Simulation summary

Q: What does Tersoff (force field) give for ZnO (F-43m) (+2.4% uniaxial strain along [110])?
A: The energy relative to the unstrained structure is 1.048 meV atom⁻¹ and the uniaxial stress (tension positive) is 0.522 GPa.

Task: estimate the PET-OMAD-S (machine-learned potential) result for Ba4SeS3 (Pm-3m).
Answer: Voigt–Reuss–Hill shear modulus 23.41 GPa, Young's modulus (Voigt–Reuss–Hill average) 59.58 GPa, maximum zone-centre phonon frequency ω_max of the modelled cell 155.8 cm-1, ΔH_mix relative to BaS (Fm-3m) and BaSe (Fm-3m) 8.893 meV atom⁻¹, polycrystalline Poisson's ratio ν (Hill average) 0.273 and longitudinal wave velocity of the polycrystalline aggregate 4.040 km s⁻¹

Task: estimate the AM05 result for hcp La (remark: doubtful).
Answer: D(E) averaged from about 0.2 eV below to about 0.2 eV above E_F 1.787 states/eV per atom and average v_F 3.253 10⁵ m/s

Task: estimate the DFT (PBEsol) result for Al2InN3 (P-3m1).
Answer: electron band mass 0.36 m_e

Task: estimate the DFT (PBEsol) result for Nb2AlC (P63/mmc) (on the lattice of Nb2SC).
Answer: D(E) averaged from about 0.2 eV below to about 0.2 eV above E_F 0.326 states/eV per atom

Q: What does DFT-LDA give for CaC6 (Pm-3m) (on the lattice of CaB6)?
A: The D(E) averaged from about 0.2 eV below to about 0.2 eV above E_F is 0.355 states/eV per atom.

Q: What does PET-OMat-S (machine-learned potential) give for β-SiC (+3% biaxial strain in the (110) plane)?
A: The cell volume per atom is 11.0 Å³ per atom.
In experiments on unstrained SiC (F-43m), the volume is 10.35 Å³/atom (diffraction).

Q: What does DFT (PBEsol) give for layered LiCoO2 (R-3m) (+2.4% biaxial strain in the (0001) plane)?
A: The lowest zone-center optical phonon frequency (negative if imaginary) is 224.9 cm-1, the lattice thermal conductivity at 300 K, averaged over x, y and z is 20.81 W/(m·K), the lattice thermal conductivity perpendicular to the c axis at 300 K is 28.20 W/(m·K), the c-axis phonon thermal conductivity κ_ph at T = 300 K is 6.047 W/(m·K) and the mean phonon thermal conductivity κ_ph at 300 K, excluding phonon-isotope scattering is 21.12 W/(m·K).
In experiments on unstrained LiCoO2 (R-3m), the thermal conductivity is 4 W/(m K) (polycrystal, 280 K, steady-state).

Task: estimate the DFT (PBEsol) result for ScCuS2 (P3m1) (-0.8% uniaxial strain along [0001]).
Answer: reciprocal of the direction-averaged inverse hole effective mass 0.396 m_e, energy relative to the unstrained structure 0.513 meV atom⁻¹ and uniaxial stress (tension positive) -1.058 GPa

Task: estimate the GFN1-xTB (tight binding) result for zincblende BP (F-43m) (+2% uniaxial strain along [111], other dimensions held).
Answer: calculated minimum direct band gap 2.803 eV
Experimentally, BP (F-43m) has a smallest direct gap of 4.25 eV (film, photo- and electroreflectance).

Task: estimate the PET-OMat-S (machine-learned potential) result for HfZrTi2N4 (Cmmm).
Answer: lowest zone-center optical phonon frequency (negative if imaginary) 45.96 cm-1

Q: What does PET-OMAD-S (machine-learned potential) give for α-Ge?
A: The longitudinal wave velocity of the polycrystalline aggregate is 4.681 km s⁻¹, the aggregate shear-wave velocity V_S is 2.731 km s⁻¹ and the Θ_D (elastic) is 318.0 K.
In experiments on it, the longitudinal speed of sound is 5.41 km/s, the transverse speed of sound is 3.1 km/s (293 K) and the Debye temperature is 360 K (approximate value).

Task: estimate the DFT (PBEsol) result for TiSi3Ru4 (Im-3m).
Answer: cell volume per atom 12.6 Å³ per atom

Q: What does r2SCAN meta-GGA give for L12 Ag3In (-1.5% biaxial strain in the (001) plane)?
A: The calculated energy gap is 0.00 eV.

Q: What does DFT (PBEsol) give for TaNbC (P3m1)?
A: The E_form is -0.61 eV per atom.

Task: estimate the r2SCAN meta-GGA result for AgAl (P-3m1).
Answer: cell volume per atom 16.5 Å³ per atom
As measured, AgAl (R-3m) has a volume of 17.18 Å³/atom (diffraction).

Q: What does PW91 give for HfNiSn half-Heusler?
A: The lowest zone-center optical phonon frequency (negative if imaginary) is 164.7 cm-1.

Q: What does GW (G0W0 from PBE) give for marcasite-type FeSe2 (Pnnm) (+2.4% biaxial strain in the (100) plane, other dimensions held)?
A: The calculated energy gap is 0.56 eV.
Measurements on unstrained FeSe2 (orthorhombic, Pnnm) find a band gap of 1.0 eV.

Task: estimate the DFT (PBEsol) result for D022 NbAl3 (remark: doubtful).
Answer: resistivity ρ at 300 K 21.2 μΩ-cm

Task: estimate the WC result for delta-HfN.
Answer: D(E) averaged from about 0.2 eV below to about 0.2 eV above E_F 0.295 states/eV per atom and average v_F 11.23 10⁵ m/s

Task: estimate the r2SCAN meta-GGA result for NbW2 (P-3m1).
Answer: D(E) averaged from about 0.2 eV below to about 0.2 eV above E_F 0.415 states/eV per atom, average v_F 8.177 10⁵ m/s, free-carrier plasma energy averaged over all directions 7.552 eV, ab-plane unscreened plasma frequency 7.582 eV, Drude plasma energy ħω_p along the c axis 7.492 eV and product of resistivity and electron mean free path, averaged over directions 8.376 10⁻¹⁶ Ω m²

Task: estimate the r2SCAN meta-GGA result for PtCoNiAl3 (P4mm).
Answer: incompressibility 194 GPa

Q: What does HSEsol give for Zn2STe (P-4m2) (+1.5% biaxial strain in the (001) plane)?
A: The calculated energy gap is 1.83 eV.
Experiment gives unstrained ZnS0.5Te0.5 (alloy) a band gap of 2.36 eV.

Task: estimate the DFT (PBEsol) result for RuIr (P-6m2).
Answer: D(E) averaged from about 0.2 eV below to about 0.2 eV above E_F 0.881 states/eV per atom, Voigt–Reuss–Hill shear modulus 183.0 GPa, Young's modulus (Voigt–Reuss–Hill average) 471.9 GPa, elastic stiffness c11 664.5 GPa, elastic stiffness c12 223.0 GPa and elastic stiffness c13 215.7 GPa